Ag5In3Sb4 in Pmm2, No. 25, +0.8% biaxial strain in the (001) plane | GGA-PBEsol | maximum distance from Ag to its first-shell neighbors 3.378 Å | (001) out-of-plane strain -1.165 %
In4ScAl3N8 in Cm, No. 8 | PET-MAD-S 1.6 (machine-learned potential) | lowest q = 0 optical phonon frequency ν_opt (minus sign if imaginary) 78.35 cm⁻¹
AlBNP in P-6m2, No. 187 | PBEsol+D3(BJ) | average volume per atom 14.3 Å^3/atom
BaSr2Sn3O9 in P4/mmm | rigid-ion Morse (force field) | average volume per atom 13.7 Å^3/atom
Fe2CuNi5 in Pmmm, No. 47, +1% biaxial strain in the (001) plane | GGA-PBE | DOS near E_F (about ±0.2 eV) 0.773 states/eV per atom | spin polarization near the Fermi level -55.24 % | highest spin moment of any atom 2.926 μ_B | energy relative to the unstrained structure 1.438 meV atom⁻¹ | mean in-plane stress σ_∥ (positive = tensile) 2.074 GPa
ZrW5N6 in P-31m, No. 162 | PET-OMat-S (machine-learned potential) (remark: without LO-TO splitting) | highest phonon wavenumber at q = 0 (without LO–TO splitting) 582 cm⁻¹
Sn2HfGeP4 in Cm, No. 8 | GGA-PBE | hole conductivity effective mass (directional harmonic mean) 0.824 m0
Ba4HgCdSn2 in R-3m | GGA-PBE (remark: without LO-TO splitting) | highest phonon wavenumber at q = 0 (without LO–TO splitting) 89 cm⁻¹
C14 TaMn2 | GGA-PBE (remark: doubtful: it includes the strain energy of another functional's geometry) | enthalpy of formation -0.24 eV per atom; vs experiment: formation enthalpy -43 kJ/mol (give or take 0.026, by direct synthesis calorimetry)
cubic CsPbBr3 in Pm-3m, No. 221 | GGA-PBEsol | hole conductivity effective mass (directional harmonic mean) 0.131 m0; vs experiment: CsPbBr3 (Pnma): hole mass 0.24 m_e (single crystal, angle-resolved photoelectron spectroscopy)
Ga3AlP4 in R3m, No. 160, +1.2% biaxial strain in the (0001) plane | SevenNet-0 (machine-learned potential) | energy relative to the unstrained structure 2.393 meV atom⁻¹ | mean in-plane stress σ_∥ (positive = tensile) 1.522 GPa
NbMoGe2Si2 in F222 | DFT-LDA | calculated band gap 0.00 eV
rock-salt NbC in Fm-3m, No. 225 | DFT-LDA | stiffness matrix element C44 178.4 GPa | Poisson's ratio ν_H in the Hill approximation 0.227 | aggregate compressional wave velocity V_P 8.852 km/s | polycrystalline transverse sound velocity 5.260 km/s | Θ_D (elastic) 785.3 K; vs experiment: C44 150 GPa (rock salt, single crystal), Poisson's ratio 0.22 (cubic, 293 K), Debye temperature 761 K (calorimetric, per gram-atom basis, average or preferred value, low-temperature heat capacity)
SrHfO3 in Pm-3m, No. 221, on the lattice of SrTiO3 | GGA-PBEsol | average nearest-neighbour interatomic distance 2.109 Å | mean distance d_avg of the 6 nearest atoms from the Hf site 1.948 Å
SiGe in I-4m2, No. 119, -2.4% biaxial strain in the (001) plane | GFN1-xTB (tight binding) (remark: without LO-TO splitting) | highest phonon wavenumber at q = 0 (without LO–TO splitting) 450 cm⁻¹; vs experiment: Si0.5Ge0.5 (diamond-type random alloy, Fd-3m): highest zone-centre phonon 490 cm⁻¹ (film, 300 K, Raman scattering)
GaAl5N6 in P31m, No. 157 | GGA-PBE | polycrystalline transverse sound velocity 5.662 km/s | Θ_D (elastic) 845.5 K